DFT results

| compound | space group | lab value | theory | volume [Å³/atom] |
|---|---|---|---|---|
| ZnTe | - | volume = 28.22 Å³/atom (diffraction) | B3LYP | 30.5 |
| D019 Al3Y | - | - | SCAN | 19.5 |
| orthorhombic Bi3CsSe5 | #62 | volume = 32.86 Å³/atom (293 K, diffraction) | PBE+D3 | 32.2 |
| InZr2C MAX phase | #194 | - | r²SCAN+D3 | 18.1 |
| hexagonal Ga2Y | #191 | volume = 21.05 Å³/atom (diffraction) | rVV10 | 21.4 |
| monoclinic SnBa2CsS4Cl | #14 | volume = 30.44 Å³/atom (153 K, diffraction) | r²SCANh | 31.4 |
| rock-salt BaS | Fm-3m | volume = 32.58 Å³/atom (diffraction) | BLYP | 34.9 |
| LiIn | Fd-3m | volume = 19.53 Å³/atom (diffraction) | revPBE | 21.3 |